Computed values

La$_2$CrO$_6$ (I$\bar{4}$2m), under biaxial strain of -0.5% in the (001) plane by PET-OMat-S (machine-learned potential) → mean atomic volume 15.9 A^3/atom [measured: unstrained La2CrO6 (C2/c): volume 14.26 Å³/atom (diffraction)]
Mg$_2$CdO$_3$ (C2/m), under biaxial strain of +0.75% in the (100) plane by PET-OMAD-S (machine-learned potential) → mean atomic volume 10.8 A^3/atom
AgInSnO$_4$ (Pmc2$_1$) by SevenNet-l3i5 (machine-learned potential) → wavenumber of the lowest-lying optical phonon at the Brillouin zone centre (negative if imaginary) -52.17 cm-1
ZrTa$_3$Nb$_4$N$_8$ (P3m1) by PET-OMAD-S (machine-learned potential) → wavenumber of the lowest-lying optical phonon at the Brillouin zone centre (negative if imaginary) 56.36 cm-1
TaWSe2Te2 (P-6m2) by revTPSS → density of electronic states g(E) within roughly 0.2 eV on either side of the Fermi level 0.560 states/eV per atom
WMo$_3$S$_4$Se$_4$ (P3m1), under biaxial strain of -2% in the (0001) plane by MACE-MPA-0+D3(BJ) (machine-learned potential) → mean atomic volume 18.4 A^3/atom
Al$_2$B$_3$Sb$_5$ (R3m) by DFT-r2SCAN → density of electronic states g(E) within roughly 0.2 eV on either side of the Fermi level 0.038 states/eV per atom
Pt$_2$Pd$_2$GeSi$_3$ (Pm), -2.4% uniaxial strain parallel to [100] by DFT-PBEsol → mean atomic volume 14.9 A^3/atom
Ca2YV3O8 (P-1) by PBE+U → maximum local spin moment 1.860 μB
InGa$_3$As$_2$Sb$_2$ (Cmm2) by SevenNet-0 (machine-learned potential) → elastic Debye temperature θ$_D$ 197.0 K
Na$_3$AlP$_2$ (C2/c), under biaxial strain of -1.5% in the (001) plane by DFT-PBEsol (remark: doubtful: it relaxed to a cell whose proportions differ from the given one's by over 8%) → mean atomic volume 21.7 A^3/atom [measured: unstrained Na3AlP2 (Ibam): volume 22.63 Å³/atom (diffraction)]
Mo$_2$PtCo (P3m1) by DFT-r2SCAN → mean atomic volume 14.6 A^3/atom
HfZr5C3N3 (Cm) by DFT-PBEsol → mean atomic volume 12.2 A^3/atom
SrCaZr$_2$O$_6$ (I$\bar{4}$2m) by DFT-PBEsol → hole effective mass (harmonic mean over directions) 0.957 m_e
ZnAl$_2$O$_4$ (Fd$\bar{3}$m), keeping the ZnGa$_2$O$_4$ lattice by DFT-r2SCAN → isotropic Poisson ratio (VRH) 0.218, longitudinal sound velocity v$_l$ (polycrystalline) 8.047 km/s, isotropic aggregate V$_S$ 4.832 km/s, elastic Debye temperature θ$_D$ 730.7 K
In$_2$Ga$_3$Al$_3$N$_8$ (Pm), under +1.12% shear between [001] and [010] by MACE-MPA-0 (machine-learned potential) → elastic strain energy 0.328 meV atom⁻¹, shear component of the stress tensor 0.762 GPa